ZrSiS in P4/nmm, Ti substituting for Zr, under -2.4% of biaxial strain in the (001) plane, 1 in 8; DFT (PBEsol); cell length a: 3.438 Å; unit-cell parameter c: 8.112 Å; average distance from the dopant site to its 9 nearest neighbors: 2.656 Å; per-atom volume change ΔV/V0: -0.860 %
elpasolite Cs2NaInCl6; r2SCAN meta-GGA; cell length a: 10.55 Å; crystallographic density Dx: 3.482 g/cm3; mean nearest-neighbour distance: 2.791 Å; minimum distance between any two atoms: 2.528 Å [experimental value: a = 10.53 Å (cubic double perovskite, 300 K, powder X-ray diffraction refinement)]
MoSn3S8 in R-3m, rhombohedral, Sb at the Sn position (SbSn), 1 out of 6; r2SCAN meta-GGA; cell length a: 7.410 Å; unit-cell parameter c: 17.75 Å; average distance from the dopant site to its 6 nearest neighbors: 2.620 Å; per-atom volume change ΔV/V0: 0.656 %
LiNbO3-type InFeO3 in R3c, rhombohedral, Cd at the Fe position (CdFe), with 25% cadmium; r2SCAN meta-GGA (remark: not the ground state; doubtful: the run may have ended in a false, metastable or unconverged electronic or spin state); cell length a: 5.344 Å; unit-cell parameter c: 14.21 Å; per-atom volume change ΔV/V0: 2.111 %
AgBiO2 in Pmc21; DFT (PBE); cell length a: 4.617 Å; lattice constant b: 5.965 Å; unit-cell parameter c: 4.884 Å; crystallographic density Dx: 8.614 g/cm3; mean nearest-neighbour distance: 2.275 Å; minimum distance between any two atoms: 2.168 Å
ZrTe2 in P-3m1, trigonal, Br at the Te position (BrTe), 12.5% Br doping, -0.75% biaxial strain in the (0001) plane; PBE+D3(BJ); cell length a: 3.846 Å; unit-cell parameter c: 6.597 Å; average distance from the dopant site to its 3 nearest neighbors: 2.796 Å; per-atom volume change ΔV/V0: 0.481 %
W3GeSi5 in Imm2, orthorhombic; DFT (PBE); cell length a: 3.250 Å; lattice constant b: 9.752 Å; unit-cell parameter c: 7.931 Å
CuCrO2 in C2/m, Sn substituting for Cr, 1 in 8; DFT (PBEsol); cell length a: 5.044 Å; lattice constant b: 3.000 Å; unit-cell parameter c: 5.996 Å; average distance from the dopant site to its 6 nearest neighbors: 2.091 Å; per-atom volume change ΔV/V0: 4.024 %
L10 NiFe, Cr at the Fe position (CrFe), with 6.25% chromium; DFT (PBEsol) (remark: doubtful); cell length a: 2.462 Å; unit-cell parameter c: 3.550 Å; average distance from the dopant site to its 12 nearest neighbors: 2.471 Å; per-atom volume change ΔV/V0: -0.286 %
MoSi2C3 in P3m1, trigonal, B at the C position (BC) (site 1 of 6), 1 out of 24; DFT (PBE); cell length a: 3.110 Å; unit-cell parameter c: 16.26 Å; average distance from the dopant site to its 4 nearest neighbors: 2.108 Å; per-atom volume change ΔV/V0: 0.474 %
Ge5Si in P3m1, trigonal, Al at the Si position (AlSi), 1 out of 4; DFT (PBE); cell length a: 4.048 Å; unit-cell parameter c: 9.930 Å; average distance from the dopant site to its 4 nearest neighbors: 2.488 Å; per-atom volume change ΔV/V0: 0.936 %
Cd2SeTe in P2, monoclinic; r2SCAN meta-GGA; cell length a: 6.345 Å; lattice constant b: 6.348 Å; unit-cell parameter c: 10.03 Å
PtAu4 in R-3m, rhombohedral, Zn at the Pt position (ZnPt), 1 out of 7; DFT (PBEsol); cell length a: 2.850 Å; unit-cell parameter c: 35.22 Å; average distance from the dopant site to its 12 nearest neighbors: 2.820 Å; per-atom volume change ΔV/V0: -0.089 %
GaAlN2 in C222, orthorhombic, biaxially strained by -1.5% in the (110) plane ({100} in cubic notation); DFT (PBEsol); cell length a: 4.377 Å; lattice constant b: 4.514 Å; unit-cell parameter c: 4.356 Å
Ti8Si7Ge in C2/m; DFT (PBEsol); cell length a: 8.315 Å; lattice constant b: 7.261 Å; unit-cell parameter c: 7.576 Å
SnSi2O6 in C2/c, monoclinic; DFT (PBE); cell length a: 9.851 Å; lattice constant b: 9.020 Å; unit-cell parameter c: 5.431 Å; crystallographic density Dx: 3.956 g/cm3; mean nearest-neighbour distance: 1.683 Å; conventional-cell β: 109.5 °